Task: estimate the RPBE result for rock salt InAs [#225].
Answer: density of electronic states g(E) within roughly 0.2 eV on either side of the Fermi level 0.621 states/eV per atom, average electron speed at the Fermi level 7.812 10⁵ m/s, G$_{H}$ 24.84 GPa, Hill Young's modulus E$_{H}$ 65.00 GPa, elastic stiffness coefficient c$_{11}$ 116.6 GPa and elastic stiffness coefficient c$_{12}$ 26.51 GPa
When InAs (F-43m) is measured, the shear modulus is 29.5 GPa (isotropic average of measured elastic constants) and the Young's modulus is 74 GPa.

Task: estimate the PBE+D3(BJ) result for Cd5Se2Te3 [R3m].
Answer: average volume per atom 32.2 Å³ per atom

Task: estimate the PBEsol result for NiCoW$_{2}$ [#123] (remark: not the ground state).
Answer: E$_{f}$ 0.22 eV per atom

Task: estimate the PET-OMat-S (machine-learned potential) result for In$_{6}$P$_{5}$As [#156].
Answer: B$_{0}$ 55 GPa

Task: estimate the HSE06@PBE result for NbN [I41md] (+2% biaxial strain in the (100) plane).
Answer: calculated band gap 0.94 eV
When unstrained NbN (Fm-3m) is measured, the band gap is 0 eV (a metal, no gap).

Q: What does PBEsol give for wurtzite ZnO [P63mc]?
A: The length of lattice vector a is 3.238 Å, the unit-cell parameter c is 5.225 Å, the volumetric mass density is 5.698 g/cm3 and the mean nearest-neighbour (NN) spacing is 1.973 Å.
Measurements on it find a = 3.249, c = 5.206 Å and a density of 5.6 g/cm³ (zincite).

Task: estimate the r2SCAN result for Cu$_{5}$IrWTi$_{3}$ [#38] (under 6 GPa).
Answer: density of electronic states g(E) within roughly 0.2 eV on either side of the Fermi level 0.616 states/eV per atom

Q: What does HSE06@PBE give for Zn2GaAl3O8 [Cm]?
A: The calculated direct gap E$_{g}$,dir is 4.064 eV.

Q: What does rev-vdW-DF2 give for SnSrO$_{3}$ [#74]?
A: The electron band mass is 0.34 m_e.

Q: What does PW91 give for In$_{4}$FeMnO$_{8}$ [#216] ((001)-plane biaxial strain: -1%) (remark: not the ground state)?
A: The calculated band gap is 0.00 eV.

Q: What does r2SCAN+rVV10 give for HgPbS$_{2}$ [#156]?
A: The E$_{f}$ is -0.33 eV per atom.

Task: estimate the r2SCAN result for Fe5Co4Pt [P4/mmm] (remark: doubtful: it includes the strain energy of another functional's geometry).
Answer: E$_{f}$ -0.21 eV per atom

Q: What does PBE give for Zn$_{2}$ScKF$_{8}$ [#8]?
A: The E$_{f}$ is -2.84 eV per atom.

Task: estimate the HSE06@PBE result for LuOI [P4/nmm].
Answer: calculated band gap 4.19 eV

Task: estimate the LDA result for VSSe [#156].
Answer: magnetic moment per atom 0.03 μB/atom

Task: estimate the r2SCAN result for Pt.
Answer: density of electronic states g(E) within roughly 0.2 eV on either side of the Fermi level 1.748 states/eV per atom, average electron speed at the Fermi level 4.362 10⁵ m/s, G$_{H}$ 48.91 GPa, Hill Young's modulus E$_{H}$ 138.5 GPa, elastic stiffness coefficient c$_{11}$ 329.8 GPa and elastic stiffness coefficient c$_{12}$ 244.9 GPa
As measured, it has a shear modulus of 64 GPa (fcc), a Young's modulus of 168 GPa (fcc), a C11 of 346.7 GPa (cubic, single crystal) and a C12 of 250.7 GPa (single crystal, 300 K).

Q: What does MS2 give for a sheet of WReS4?
A: The density of electronic states g(E) within roughly 0.2 eV on either side of the Fermi level is 0.521 states/eV per atom.

Task: estimate the PBEsol result for In$_{4}$BP$_{5}$ [#8] ((001)-plane biaxial strain: +2%).
Answer: calculated direct gap E$_{g}$,dir 0.560 eV

Q: What does PBEsol give for Sc$_{2}$LaS$_{4}$Br [#123] (under +3% shear between [001] and [100])?
A: The lowest optical phonon frequency at Γ (imaginary shown as negative) is 18.68 cm⁻¹.

Q: What does HSEsol give for LaTaO4 [P-4m2]?
A: The calculated direct gap E$_{g}$,dir is 3.932 eV.

Q: What does PET-MAD-S 1.6 (machine-learned potential) give for HgMgS$_{2}$ [#160] (at the lattice parameters of MgCdS$_{2}$) (remark: without LO-TO splitting)?
A: The maximum zone-center phonon frequency (no LO-TO splitting) is 339 cm⁻¹.

Task: estimate the PBE result for Pd2Si [Fm-3m].
Answer: average volume per atom 15.7 Å³ per atom
Experimentally, Pd2Si (P-62m) has a volume of 13.94 Å³/atom (diffraction).

Q: What does PBEsol give for CuLaOSe [#129] (under biaxial strain of -1.5% in the (110) plane, other dimensions fixed)?
A: The static relative permittivity is 18.9.

Q: What does PBE+D3(BJ) give for LuNbSe4 [P-6m2] (+0.5% biaxial strain in the (0001) plane)?
A: The density of electronic states g(E) within roughly 0.2 eV on either side of the Fermi level is 1.093 states/eV per atom, the elastic strain energy is 0.612 meV atom⁻¹ and the direction-averaged in-plane stress σ$_{ip}$ (positive for tension) is 0.607 GPa.

Task: estimate the SevenNet-0 (machine-learned potential) result for Na$_{3}$As [#194].
Answer: lowest optical phonon frequency at Γ (imaginary shown as negative) 56.93 cm⁻¹

Q: What does MACE-MPA-0 (machine-learned potential) give for a sheet of MoReS4 (-3% biaxial strain in its plane)?
A: The elastic strain energy is 35.53 meV atom⁻¹ and the mean in-plane 2D stress (positive = tensile) is -6.520 N/m.

Q: What does PBEsol give for MoTiH [#38] ((001)-plane biaxial strain: -2.4%)?
A: The density of electronic states g(E) within roughly 0.2 eV on either side of the Fermi level is 0.647 states/eV per atom, the average electron speed at the Fermi level is 4.325 10⁵ m/s, the elastic strain energy is 16.06 meV atom⁻¹ and the direction-averaged in-plane stress σ$_{ip}$ (positive for tension) is -9.611 GPa.

Q: What does GW (G0W0@PBE) give for LaAlO3 [Imma]?
A: The calculated band gap is 5.30 eV.
In experiments on LaAlO3 (R-3c), the band gap is 5.6 eV (single crystal, optical measurement).

Task: estimate the PBEsol result for TiPtN$_{2}$ [#166].
Answer: volumetric mass density 10.95 g/cm3, mean nearest-neighbour (NN) spacing 2.137 Å, length of lattice vector a 3.155 Å, unit-cell parameter c 14.30 Å and mean distance d$_{avg}$ of the 6 nearest atoms from the Pt site 2.269 Å

Task: estimate the r2SCAN result for MnFe3B4 [Pm] (remark: doubtful: it includes the strain energy of another functional's geometry).
Answer: E$_{f}$ -0.30 eV per atom

Task: estimate the LDA result for ZrHf$_{4}$CN$_{4}$ [#160] ((0001)-plane biaxial strain: +2%).
Answer: density of electronic states g(E) within roughly 0.2 eV on either side of the Fermi level 0.312 states/eV per atom

Q: What does PBEsol give for SnCdLi$_{2}$S$_{4}$ [#121]?
A: The E$_{f}$ is -0.86 eV per atom.